DFT results

Compound & Symmetry & System & Theory & VRH Poisson's ratio & Polycrystalline longitudinal sound velocity [km/s] & Isotropic aggregate VS [km/s] & Debye temperature derived from elastic moduli [K] & measured \\
\hline
TiSiC2 & P-4m2 & -1% biaxial strain in the (110) plane & PBEsol & 0.365 & 8.684 & 4.001 & 593.8 & - \\
cubic zirconium(III) nitride & - & - & PBEsol & 0.253 & 8.069 & 4.638 & 673.8 & Poisson's ratio = 0.22 (sound velocity), Debye temperature = 515 K (calorimetric, heat capacity) \\
TiMoCu2 & Pmmm & - & PBEsol & 0.349 & 5.590 & 2.691 & 379.3 & - \\
GaAl2BN4 & I-42m & +1.6% biaxial strain in the (100) plane & PBEsol & 0.227 & 9.903 & 5.882 & 915.2 & - \\
galena (lead sulphide) & - & - & LDA & 0.275 & 3.734 & 2.079 & 235.9 & Poisson's ratio = 0.267 (treated as isotropic solid), longitudinal speed of sound = 3.65 km/s (from the elastic moduli and density), transverse speed of sound = 2.049 km/s (295 K, Voigt-Reuss-Hill average of measured elastic constants), Debye temperature = 225 K (cubic NaCl, calorimetric, three-dimensional Debye fit, 50 K to room temperature) \\
rocksalt magnesium monosulfide & - & - & PBEsol & 0.216 & 7.503 & 4.517 & 574.2 & - \\
cristobalite-like boron orthophosphate & - & +3% biaxial strain in the (100) plane & PBEsol & 0.056 & 7.006 & 4.805 & 694.2 & - \\
aluminium arsenide & - & -1.6% biaxial strain in the (110) plane & PBEsol & 0.281 & 5.914 & 3.261 & 384.1 & unstrained AlAs (F-43m): longitudinal speed of sound = 5.7 km/s (approximate, derived from GaAs/AlAs superlattice line frequencies with elastic model, along growth axis, Raman folded acoustic phonons); unstrained AlAs (sphalerite, F-43m): Debye temperature = 417 K; unstrained AlAs (zincblende, F-43m): Poisson's ratio = 0.26 \\